DFT results

| compound | symmetry | system | lab value | functional | remark | result |
|---|---|---|---|---|---|---|
| chromium diboride | R-3m, rhombohedral | - | CrB2 (P6/mmm): formation enthalpy = -130 kJ/mol, or -0.449 eV/atom (298 K) | r²SCAN | - | energy of formation -0.34 eV per atom |
| Ga₂Al₃P₃As₂ | Imm2, orthorhombic | 1 GPa | - | r²SCAN | - | static permittivity 10.5 |
| delafossite AgAlO2 | R-3m | -0.8% biaxial strain in the (0001) plane | unstrained AgAlO2 (P63/mmc): volume = 11.09 Å³/atom (diffraction) | GGA-PBEsol | - | volume 10.8 Å³ per atom |
| cubic cadmium telluride | - | 3 GPa | CdTe (zinc blende, F-43m) at ambient pressure: band gap = 1.5 eV | AM05 | - | computed band gap 0.82 eV |
| BeCd₃SeTe₃ | P3m1, trigonal | - | - | PET-OMAD-S+D3(BJ) (machine-learned potential) | - | volume 28.5 Å³ per atom |
| Hg₄Se₂STe | Amm2, orthorhombic | - | - | HSE12s | - | volume 29.9 Å³ per atom |
| NaClF₆ | R-3, rhombohedral | - | - | r²SCAN | - | energy of formation -1.17 eV per atom |
| alpha-oxygen | - | 1.5 GPa | - | rVV10 | - | volume 14.6 Å³ per atom |
| indium vanadate | F-43m, cubic | - | InVO4 (Cmcm): highest zone-centre phonon = 918 cm⁻¹ (Raman) | PET-OMat-S+D3(BJ) (machine-learned potential) | without LO-TO splitting | top optical phonon 963 cm⁻¹ |
| Ga₂AlP₂As | Cm, monoclinic | -0.8% [100] uniaxial strain | - | r²SCAN | - | longest distance from Al to its first shell of neighbours 2.423 Å; mean transverse strain 0.185 % |
| Ag2ZnIn2Se4S | Cm | - | - | GGA-PBEsol | without LO-TO splitting | top optical phonon 321 cm⁻¹ |
| boron nitride | Fmm2, orthorhombic | - | BN (hexagonal, P63/mmc): exciton binding energy = 150 meV (approximate); BN (zincblende, F-43m): refractive index = 2.117 (nominally at 540-590 nm) | G0W0+BSE | - | binding energy of the lowest direct exciton 0.735 eV; energy of the lowest bright exciton 5.850 eV; refractive index at 589 nm with excitons 2.088 |
| SrP₆ (strontium phosphide) | Fddd, orthorhombic | - | - | r²SCAN | - | volume 21.1 Å³ per atom |
| Be₃Hg₂ZnS₆ (beryllium mercury zinc sulfide) | P3m1, trigonal | - | - | HSE | - | computed band gap 1.12 eV |
| SrRuP (strontium ruthenium phosphide) | P4/nmm, tetragonal | - | - | GGA-PBEsol | - | density of states within about 0.2 eV of the Fermi level 0.587 states/eV per atom; shear modulus (Hill average) 32.73 GPa; Young's modulus (Hill average) 78.63 GPa; elastic constant C11 150.0 GPa; elastic constant C12 48.02 GPa; elastic constant C13 16.93 GPa |
| Pt5Ag3 | R-3m | - | - | MS0 | - | volume 15.3 Å³ per atom |
| TiVGe (titanium vanadium germanide) | Ima2, orthorhombic | - | - | GGA-PBEsol | without LO-TO splitting | top optical phonon 365 cm⁻¹ |
| TiMo₃S₆Te₂ | P3m1, trigonal | - | - | r2SCAN+rVV10 | - | density of states within about 0.4 eV of the Fermi level 0.177 states/eV per atom |
| SnTaNbO₆ (tin tantalum niobium oxide) | Cm, monoclinic | - | - | HSE | - | computed band gap 3.34 eV |
| NaYSSe | R3m | - | - | GGA-PBEsol | - | energy of formation -1.80 eV per atom |
| PdZn3N | Pm-3m | - | - | r2SCAN+rVV10 | - | energy of formation 0.10 eV per atom |
| ZnHgS₂ (zinc mercury sulfide) | Pmn2₁, orthorhombic | - | - | PET-OMAD-S (machine-learned potential) | without LO-TO splitting | top optical phonon 325 cm⁻¹ |
| CeIrSi₃ (cerium iridium silicide) | I4mm, tetragonal | - | - | r²SCAN | doubtful | lowest optical phonon at the zone centre (negative if imaginary) 112.4 cm⁻¹ |
| WIrTiAl | F-43m | on the lattice of NbIrTiAl | - | r2SCAN+SOC | - | density of states within about 0.2 eV of the Fermi level 0.735 states/eV per atom; largest spin moment on one atom 1.086 μB; largest orbital moment on one atom, in size 0.023 μB |
| WNi3Ga2 | P4/mmm | - | - | HSE | - | computed band gap 0.00 eV |
| Fr2Mn2BrCl5 | Amm2 | +2.4% uniaxial strain along [100] | - | GGA-PBEsol | not the ground state | largest spin moment on one atom 4.434 μB; energy relative to the unstrained cell 2.253 meV/atom; uniaxial stress, positive in tension 1.025 GPa |
| LiCl | P63mc | - | LiCl (Fm-3m): volume = 17.00 Å³/atom (diffraction) | GGA-PBEsol | - | volume 20.1 Å³ per atom |
| Mg₆Zr₂NbPb₃ intermetallic | C2/m, monoclinic | - | - | r2SCAN+rVV10 | - | density of states within about 0.4 eV of the Fermi level 0.486 states/eV per atom |
| TiPdAl | P63/mmc | - | - | PET-OMAD-S (machine-learned potential) | - | bulk modulus 143 GPa |
| Mg₆NbV₂Pb₃ intermetallic | C2/m, monoclinic | - | - | r²SCAN | - | lowest optical phonon at the zone centre (negative if imaginary) 69.78 cm⁻¹ |
| Zr8ZnCdGa2 | P422 | - | - | HSEsol | - | computed band gap 0.00 eV |
| LuZnGa₅ intermetallic | P4/mmm, tetragonal | - | - | BEEF-vdW | - | density of states within about 0.2 eV of the Fermi level 0.324 states/eV per atom |